According to PBEsol, MnLaSi2 in Cmcm has a magnetic moment of 0.5 μB/atom. In the lab, it shows a net moment of 0.45 μB/atom (extrapolated to infinite field, at 4.2 K, by magnetic measurements, on a polycrystal).
At the r2SCAN+D3(BJ) level, Al4SeS3H4 in P1 shows a formation energy from the elements of -0.7 eV atom⁻¹.
According to HSE06, Fe3Li2NaO6 in C2/m has a calculated band-gap energy of 2.7 eV.
At the LDA level, Al4GaP5 in I-4m2 shows a hole effective mass (harmonic mean over directions) of 0.316 m_0.